formula, symmetry, system, experimental value, functional, remark, result
Mo8Co3N12, P-31m, -, -, r2SCAN, -, shear elastic modulus 174 GPa; Young's modulus 436 GPa
Na3SrCrW2ReO12, P2/c, -, -, r2SCAN+U, -, max. atomic moment 2.35 μ_B; net magnetization 0.00 T; energy of the lowest non-ferromagnetic order relative to the ferromagnetic state -108 meV per magnetic atom
KSbTe2, R-3m, -, -, r2SCAN+rVV10, -, ΔHf -0.6 eV atom⁻¹
GaIr3Mn4, I-4m2, -, -, r2SCAN, -, D_calc 12.93 g cm⁻³; energy above the convex hull of competing phases 72 meV atom⁻¹; crystal binding energy relative to isolated atoms 5.02 eV atom⁻¹; Fermi-level density of states 0.38 per eV per atom
Cr2PoTe2, C2/c, -, -, r2SCAN, -, shear elastic modulus 26 GPa; Young's modulus 65 GPa
PbMnZrO5, P4/nmm, -, -, r2SCAN+U+rVV10, -, ΔHf -2.3 eV atom⁻¹
L10 PtNi, P4/mmm, -, "Ni0.5Pt0.5 (alloy, Fm-3m): saturation moment per atom = 0.22 μB (average moment per atom)", OFR2, -, magnetic moment per atom 0.5 μB per atom
ZrPb3O5, P2/c, NSP calculation, -, r2SCAN+rVV10, -, volume 17 Å^3/atom
BeMgTe2, Pmn21, -, -, r2SCAN+rVV10, -, magnetic moment per atom 0.0 μB per atom
PdNi5O8, Pmmm, -, -, r2SCAN, -, ΔHf -1.0 eV atom⁻¹
Co2IrB, Pnma, -, -, the RPA on formation and cohesion (on r2SCAN's orbitals), from ferromagnetic hcp Co, energy of formation from the elements within the RPA -0.09 eV atom⁻¹
CdMg5O6, C2/m, -, -, r2SCAN, -, shear elastic modulus 108 GPa; Young's modulus 265 GPa